Calculated properties

compound & symmetry & functional & bulk modulus B [GPa] & experiment \\
\hline
AlInGa4P3As3 & P1 & GGA-PBEsol & 74 & - \\
inverse perovskite Ca$_{3}$PbO & - & r²SCAN & 58 & - \\
orthorhombic CdZn$_{3}$S$_{2}$Te$_{2}$ & Cmm2 & PET-OMAD-S (machine-learned potential) & 57 & - \\
monoclinic WMoS$_{2}$Se$_{2}$ & Pm & PBE+D3(BJ) & 59 & - \\
rhombohedral Ni$_{3}$SnPbS$_{2}$ & R$\bar{3}$m & SevenNet-0 (machine-learned potential) & 55 & - \\
CaZnSnSe4 & Aem2 & PET-MAD-S 1.6 (machine-learned potential) & 28 & - \\
rhombohedral Zn$_{4}$SnGeSi$_{2}$O$_{12}$ & R3 & MACE-MPA-0 (machine-learned potential) & 155 & - \\
trigonal In$_{2}$GaAsSb$_{2}$ & P3m1 & GGA-PBEsol & 49 & - \\
hexagonal Ni$_{2}$SSe & P$\bar{6}$m2 & PET-OMat-S (machine-learned potential) & 119 & - \\
tetragonal HgCdTe$_{2}$ & I$\bar{4}$2d & GGA-PBEsol & 42 & - \\
rhombohedral Li$_{4}$In$_{3}$GaSe$_{8}$ & R3m & MACE-MPA-0+D3(BJ) (machine-learned potential) & 37 & - \\
FeCoNi & P2/m & EAM (force field) & 154 & FeCoNi (alloy, Fm-3m): bulk modulus 177 GPa (from single-crystal sound velocities) \\